Computed values

Formula & Symmetry & Theory & Remark & Top optical phonon [cm-1] & observed \\
\hline
Na$_{3}$ScAl$_{2}$F$_{12}$ & No. 5 & r²SCAN & without LO-TO splitting & 688 & - \\
alpha-sodium aluminum fluoride & - & r²SCAN & without LO-TO splitting & 627 & highest zone-centre phonon 608 cm⁻¹ (powder, 295 K, ATR infrared) \\